Computed values

formula	symmetry	case	functional	result	experiment
ordered Ga₀.₅Al₀.₅P	#115	biaxial ε∥ = +0.5%, (001) plane	DFT-PBE	lowest optical phonon at the zone centre (negative if imaginary) 124.3 cm⁻¹; mean electronic relative permittivity 9.377; long-wavelength refractive index (mean over directions) 3.062	-
α-beryllium sulfate	-	at 2 GPa	DFT-PBE	volume 11.6 Å³ per atom	BeSO4 (I-4) at ambient pressure: volume 11.59 Å³/atom (diffraction)